Q: What does HSE06 hybrid DFT give for a (100)-oriented slab of In₃Ru (about 7 Å thick)?
A: The calculated bandgap energy is 0.00 eV.

Task: estimate the mBEEF result for In₃Sc₂YTe₆ (space group C2/m).
Answer: calculated bandgap energy 0.00 eV

Task: estimate the vdW-DF3-opt1 result for a (100)-oriented slab of In₃Zr (about 11 Å thick, with Pb for the outermost In).
Answer: calculated bandgap energy 0.00 eV

Experiment gives bulk SnSrO3 (Pnma) a band gap of 3.93 eV.
Task: estimate the r²SCAN+D3(BJ) result for a (110)-oriented SnSrO₃ surface (space group Cmcm) (12.2 Å film).
Answer: calculated bandgap energy 2.48 eV

Task: estimate the DFT (PBEsol) result for Ti₃HfCN₂ (space group P1).
Answer: calculated bandgap energy 0.00 eV

As measured, bulk PtSrAs (P63/mmc) has a band gap of 0 eV (a metal, no gap).
Q: What does r2SCAN meta-GGA give for a (100)-oriented PtSrAs surface (space group I4₁md) (12.8 Å film)?
A: The calculated bandgap energy is 0.00 eV.

Task: estimate the HSE06 hybrid DFT result for a (11-20)-oriented Zn₃La₂Mg₃ surface (space group R3m) (10.0 Å film).
Answer: calculated bandgap energy 0.00 eV

Experimentally, SnSe2 (CdI2 type (C6), P-3m1) has a band gap of 1.0 eV (indirect).
Task: estimate the HSE06+D3 result for SnSe2 (space group R-3m).
Answer: calculated bandgap energy 1.15 eV